Computed values

FeCoC2O6 (R-3), -2.4% biaxial strain in the (0001) plane, other dimensions held
functional: DFT-LDA
remark: doubtful
net moment: 0.57 μB/atom

CsVBr₃ (#194), under biaxial strain of +3% in the (0001) plane, other dimensions fixed
functional: DFT (PBEsol)
net moment: 0.60 μB/atom

MoSn₂S₆ (#12), uniaxial strain ε = -2% along [100]
functional: optB88-vdW
net moment: 0.08 μB/atom

Ge₂VBiS₅ (#156), at 3 GPa
functional: DFT-LDA
net moment: 0.22 μB/atom

InFe3O6 (R3), +3% biaxial strain in the (0001) plane, other dimensions held
functional: DFT-LDA
net moment: 0.50 μB/atom

NiFe (#99), initial space group Cmm2
functional: optB88-vdW
net moment: 1.56 μB/atom
measured: NiFe (alloy, Fm-3m): saturation moment per atom 1.64 μB (magnetic induction)

Au₂CoSn (#225)
functional: DFT (PBEsol)
net moment: 0.36 μB/atom

WTiS2Te2 (P-6m2)
functional: r2SCAN meta-GGA
net moment: 0.03 μB/atom

CuIn₂SnO₆ (#187)
functional: LDA+U
net moment: 0.11 μB/atom

Hf₂ZrVO₈ (#12)
functional: r2SCAN+rVV10
net moment: 0.08 μB/atom

ScVBr6 (P-31m)
functional: r2SCAN+rVV10
net moment: 0.25 μB/atom

bcc iron, at 8 GPa
functional: DFT (PBE)
net moment: 2.20 μB/atom
measured: Fe (Im-3m) at ambient pressure: saturation moment per atom 2.221 μB (extrapolated to 0 K)

vanadium monoselenide (VSe) (#186)
functional: SCAN
net moment: 1.50 μB/atom

FeAl (Pm-3m), at 5 GPa
functional: DFT (PBEsol)
net moment: 0.32 μB/atom

K₂AgNiF₆ (#225)
functional: RPBE
net moment: 0.10 μB/atom

Sr₂HfRuO₆ (#87)
functional: AM05
net moment: 0.20 μB/atom